Crystal  Space group  System  Theory  Remark  Result  experimental value
PdPt3SiGe3  Pm  -  PBE+rVV10L  -  density of states within about 0.2 eV of the Fermi level 0.248 states/eV per atom  -
rocksalt SnSe  Fm-3m  (001) plane strained biaxially by -0.8%  DFT-PBEsol  -  volume 25.8 Å³/atom  unstrained SnSe (Fm-3m): volume = 27.27 Å³/atom (diffraction)
WMo2N3  P63/mmc  -  DFT-r2SCAN  -  density of states within about 0.4 eV of the Fermi level 0.448 states/eV per atom  -
TaWSe4  -  isolated sheet  DFT-PBEsol  -  lattice constant a 3.353 Å; lattice constant b 5.813 Å; mean distance to the nearest neighbour 2.541 Å; height between the outermost atoms 3.381 Å  -
hcp Al  -  (0001) in-plane biaxial strain of +1%, no out-of-plane cell relaxation  DFT-PBE  without LO-TO splitting  top optical phonon 296 cm-1  -
NaCl-type AgCl  -  initial structure: rock salt  HSE06@PBE  -  calculated band gap 2.34 eV  band gap = 3.0 eV
Cr2Te3  R-3  (11-20) plane strained biaxially by -0.5%  DFT-PBEsol  -  lattice constant a 6.748 Å; lattice constant c 17.83 Å; density 6.868 g/cm³; mean distance to the nearest neighbour 2.678 Å; shortest distance from Cr to its first shell of neighbours 2.673 Å; longest distance from Cr to its first shell of neighbours 3.042 Å  unstrained Cr2Te3 (P-31c): density = 7 g/cm³
MgCrF4  Cmmm  -  DFT-PBE  -  net moment 0.67 μB/atom  -